Simulation summary

trigonal Sr₃Cu₂Zn₂Sb₄ (space group P3̄m1) by DFT-r2SCAN → mean atomic volume 26.6 Å3/atom
monoclinic TiPN₃ (space group Pc) by DFT-r2SCAN → mean atomic volume 13.0 Å3/atom
cubic Cs₂BeTiO₄ (space group F4̄3m) by DFT-r2SCAN → mean atomic volume 16.3 Å3/atom
orthorhombic LaRu₂B₂ (space group Fddd) by DFT-r2SCAN → mean atomic volume 15.1 Å3/atom
hexagonal YbNiAl (space group P6̄2m) by DFT-r2SCAN → mean atomic volume 17.5 Å3/atom
trigonal Y₂Ti₃O₉ (space group P3̄c1) by DFT-r2SCAN → mean atomic volume 11.8 Å3/atom
tetragonal K₂SrCoH₅ (space group I4mm) by DFT-r2SCAN → mean atomic volume 14.9 Å3/atom
tetragonal LiAg₂Sn (space group P4/mmm) by DFT-r2SCAN → mean atomic volume 18.2 Å3/atom [experimental value: LiAg2Sn (Fm-3m): volume 17.90 Å³/atom (293 K, diffraction)]
D022 NbPd₃ (space group I4/mmm) by r2SCAN+rVV10 → mean atomic volume 15.1 Å3/atom [experimental value: volume 14.90 Å³/atom (diffraction)]
ThRhP (space group P63/mmc) by DFT-PBEsol → mean atomic volume 19.1 Å3/atom
tetragonal Pd₃Cd (space group I4/mmm) by DFT-r2SCAN → mean atomic volume 15.9 Å3/atom
orthorhombic LiBeB₂N₃ (space group Cmcm) by r2SCAN+rVV10 → mean atomic volume 8.9 Å3/atom
monoclinic Sr₂TaSbO₆ (space group Pc), spin-restricted by DFT-r2SCAN → mean atomic volume 14.9 Å3/atom
LiAlSe2 (space group Pna21) by r2SCAN+D4 → mean atomic volume 23.0 Å3/atom
rhombohedral NH₃F (space group R3̄m) by r2SCAN+D3 → mean atomic volume 7.9 Å3/atom
PtTe (space group R-3m) by DFT-r2SCAN → mean atomic volume 24.6 Å3/atom [experimental value: volume 22.65 Å³/atom (diffraction)]
ZnAl2GeN4 (space group Cmc21) by r2SCAN+rVV10 → mean atomic volume 10.8 Å3/atom
trigonal Mo₂B₇ (space group P3̄m1) by DFT-r2SCAN → mean atomic volume 8.4 Å3/atom
half-Heusler TaIrSn by r2SCAN+rVV10 → mean atomic volume 19.6 Å3/atom
brannerite-type CdV₂O₆ by r2SCAN+rVV10 → mean atomic volume 11.7 Å3/atom [experimental value: volume 12.01 Å³/atom (diffraction)]
tetragonal Rb₃VO₄ (space group I4̄2m) by DFT-r2SCAN → mean atomic volume 21.0 Å3/atom
trigonal Rb₆O₂Te (space group P3̄1m) by r2SCAN+rVV10 → mean atomic volume 37.6 Å3/atom
orthorhombic Ba₂PdRhN₂ (space group Pmmm) by DFT-r2SCAN → mean atomic volume 20.8 Å3/atom
LaRu2GeAs (space group I4mm) by DFT-r2SCAN → mean atomic volume 18.7 Å3/atom
orthorhombic Ti₅WCuGe (space group Pmm2) by DFT-PBEsol → mean atomic volume 15.1 Å3/atom
CoIrBeB2 (space group P4/nmm) by DFT-r2SCAN → mean atomic volume 9.0 Å3/atom
monoclinic Na₂Nb₄O₁₁ (space group C2) by DFT-r2SCAN → mean atomic volume 12.8 Å3/atom [experimental value: Na2Nb4O11 (C2/c): volume 12.01 Å³/atom (diffraction)]
ScHfSb (space group P4/nmm) by DFT-r2SCAN → mean atomic volume 22.8 Å3/atom
monoclinic Lu₂Br₂Cl (space group C2/m) by HSE06+D3 → mean atomic volume 25.5 Å3/atom
TlIF4 (space group Immm) by r2SCAN+rVV10 → mean atomic volume 18.4 Å3/atom
CsRb3NaH5 (space group P4/nmm) by r2SCAN+rVV10 → mean atomic volume 24.9 Å3/atom
monoclinic C₉H (space group C2/m) by DFT-r2SCAN → mean atomic volume 8.1 Å3/atom